YSc4CuS8 (yttrium scandium copper sulfide) [R3m, #160], P incorporated on the S sublattice (next to 1 Cu and 3 Sc), 1 in 16
functional: r2SCAN
lattice constant a: 7.495 Å
lattice constant c: 18.89 Å
mean distance from the doped site to its 4 nearest neighbours: 2.541 Å
change in volume per atom: 0.193 %

Au3TaSeS3 [R3m, #160]
functional: HSE06
density: 7.295 g/cm³
mean distance to the nearest neighbour: 2.411 Å
lattice constant a: 8.562 Å
lattice constant c: 10.19 Å
mean distance from Se to its 4 nearest neighbours: 2.580 Å
mean distance from S to its 4 nearest neighbours: 2.463 Å

Pd-Ag compound Pd4Ag5 [I4/mmm, #139]
functional: PBEsol
energy of formation: -0.04 eV/atom

Co2Mn3O8 (cobalt manganese oxide) [C2/m, #12], neutral Mn vacancy (site 1 of 2), 26-atom cell
functional: PBEsol
remark: doubtful: the moment doesn't fit the electron count, so bands are partly filled on this k-mesh
density of states within about 0.4 eV of the Fermi level: 0.482 states/eV per atom
spin polarisation near the Fermi level: 39.91 %
net spin moment of the cell: 2.569 μB
largest spin moment on one atom: 2.401 μB

Cs2OsCl5Br [I4mm], (100) surface, 7.3 Å film
functional: HSE12s
largest spin moment on one atom: 1.464 μB

A-type Pm2O3
functional: r2SCAN
lattice constant a: 3.806 Å
lattice constant c: 5.974 Å
experimental value: a = 3.802, c = 5.954 Å (X-ray diffraction)

Zr-Ta-Ru compound ZrTaRu, (110)-cut slab, about 11 Å thick, with Fe for the outermost Ru
functional: HSE12s
calculated band gap: 0.00 eV

Ba3V4O13 [C2/c], Br substituting for O (site 1 of 7), 1 in 26
functional: r2SCAN
calculated widest gap near the Fermi level: 2.236 eV
calculated gap between filled and empty levels: 0.679 eV

V2Mo7 [P-3m1], neutral Mo-on-V antisite, 36-atom cell, Mo-rich
functional: r2SCAN+rVV10+SOC
remark: doubtful: it includes the strain energy of another functional's geometry
defect formation energy: -0.11 eV

Nb2GaC (niobium gallium carbide) [R-3m, #166], (11-20) facet, 9.4 Å film
functional: r2SCAN
work function: 3.58 eV

MgZn3Cd2S4Se2 [P1, #1]
functional: HSE06
median energy of the optical transitions: 7.193 eV
energy of mixing from Mg2CdS2Se and Zn2CdS2Se in the Cmc21 structure: 2.597 meV/atom

CaMg2CdSe4 (calcium magnesium cadmium selenide) [I4/mmm, #139]
functional: rMS-RPBEl
energy of formation: -1.18 eV/atom

ZnPbSe2 [P4/mmm]
functional: rSCAN
density of states within about 0.4 eV of the Fermi level: 0.202 states/eV per atom

Mg2CuAs2O8 [P-1, #2], neutral Mg vacancy, 26-atom cell, from the pure elements
functional: SevenNet-l3i5 (machine-learned potential)
defect formation energy: 7.73 eV

MgIrAgIn [F-43m], (110) surface, 9.1 Å film
functional: v2-sregTM
calculated band gap: 0.00 eV

Ca2PdNiAs4 (calcium palladium nickel arsenide) [Pm, #6]
functional: LDA
density of states within about 0.4 eV of the Fermi level: 0.389 states/eV per atom